orthorhombic WTe2 (space group Pmn2_1) | PBE+D3(BJ) | formation energy per atom -0.1 eV/atom [experimental value: formation enthalpy = -38 kJ/mol (single crystal, 298.15 K, fluorine combustion calorimetry)]
tetragonal BaCu2PAs (space group I4mm) | PBEsol | formation energy per atom -0.5 eV/atom
orthorhombic PbO (space group Pmn2_1), two-dimensional crystal, 1 layer | SevenNet-l3i5 (machine-learned potential) (remark: doubtful: it includes the strain energy of another functional's geometry) | formation energy per atom -1.1 eV/atom
tetragonal Fe5Co2Ni3 (space group P4/mmm) | PBEsol | formation energy per atom 0.0 eV/atom
tetragonal Ba2TiRuO6 (space group P4/mmm) | PBE | formation energy per atom -2.4 eV/atom
monoclinic In2Al5GaN2As6 (space group Cm) | PET-OMAD-S (machine-learned potential) | formation energy per atom -0.4 eV/atom
tetragonal Li3Cl2I (space group I4/mmm) | LDA (remark: doubtful: it includes the strain energy of another functional's geometry) | formation energy per atom -1.8 eV/atom
Ga2AlAsSb2 (space group Cmc21) | r2SCAN | formation energy per atom -0.3 eV/atom
beta-Si3N4 | LDA (remark: doubtful: it includes the strain energy of another functional's geometry) | formation energy per atom -1.4 eV/atom [experimental value: formation enthalpy = -828 kJ/mol (powder, 298.15 K, fluorine combustion calorimetry)]
orthorhombic CsAuIBr2 (space group Fmmm) | PBEsol (remark: doubtful) | formation energy per atom -1.1 eV/atom
monoclinic Ga8P6AsSb (space group Cm) | AM05 | formation energy per atom -0.3 eV/atom
rhombohedral K2Bi3Pb (space group R-3m) | PET-OMat-S (machine-learned potential) | formation energy per atom -0.3 eV/atom
triclinic Zr3WO8 (space group P1) | vdW-DF-cx (remark: doubtful: it includes the strain energy of another functional's geometry) | formation energy per atom -3.2 eV/atom
SnGe (space group R-3m) | PBEsol | formation energy per atom 0.0 eV/atom
trigonal GaAlInP3 (space group P3m1) | PBE (remark: doubtful: it includes the strain energy of another functional's geometry) | formation energy per atom -0.4 eV/atom
MgZnBi4O12 (space group Pm) | MACE-MPA-0 (machine-learned potential) | formation energy per atom -1.2 eV/atom
rhombohedral TlBiSeTe (space group R3m) | optB88-vdW (remark: doubtful: it includes the strain energy of another functional's geometry) | formation energy per atom -0.4 eV/atom
rhombohedral Li2NbBiO6 (space group R-3) | PBE (remark: doubtful: it includes the strain energy of another functional's geometry) | formation energy per atom -1.8 eV/atom
trigonal Al5InP6 (space group P31m) | PBE+D3 (remark: doubtful: it includes the strain energy of another functional's geometry) | formation energy per atom -0.6 eV/atom
triclinic RbKH2In2B2P4O18 (space group P1) | RPBE (remark: doubtful: it includes the strain energy of another functional's geometry) | formation energy per atom -2.0 eV/atom
triclinic Pb2AlGa3O8 (space group P1) | PBEsol | formation energy per atom -1.9 eV/atom
orthorhombic In2GaAs2Sb (space group Imm2) | PBEsol | formation energy per atom -0.2 eV/atom
monoclinic YSc2InGa2N6 (space group Cm) | r2SCAN | formation energy per atom -1.0 eV/atom
Sb2Ge3O9 (space group P63/m), sheet, 1 layer | rev-vdW-DF2 | formation energy per atom -1.5 eV/atom
hexagonal Tl3Br2I (space group P-6m2) | WC (remark: doubtful: it includes the strain energy of another functional's geometry) | formation energy per atom -0.8 eV/atom
211 MAX phase V2AlC | PET-OMAD-S (machine-learned potential) | formation energy per atom -0.6 eV/atom [experimental value: formation enthalpy = -188 kJ/mol (give or take 0.037, at 298 K, from a reaction's equilibrium temperature)]
orthorhombic ZrTe5 (space group Cmcm), two-dimensional crystal, 1 layer | vdW-DF-cx (remark: doubtful: it includes the strain energy of another functional's geometry) | formation energy per atom -0.4 eV/atom
trigonal IrCo2Ni (space group P3m1) | PBEsol (remark: doubtful) | formation energy per atom 0.1 eV/atom
theta-Al2Cu (space group I4/mcm) | PBEsol | formation energy per atom -0.2 eV/atom [experimental value: formation enthalpy = -9.75 kcal/mol (298 K)]
orthorhombic PtPd3Ni2Si3 (space group Amm2) | PET-OMat-S (machine-learned potential) | formation energy per atom -0.7 eV/atom
trigonal Y3AlIn2N6 (space group P3m1) | PBE (remark: doubtful: it includes the strain energy of another functional's geometry) | formation energy per atom -0.9 eV/atom
tetragonal CoRuCu2Al8 (space group I4/mmm) | PET-OMat-S (machine-learned potential) | formation energy per atom -0.2 eV/atom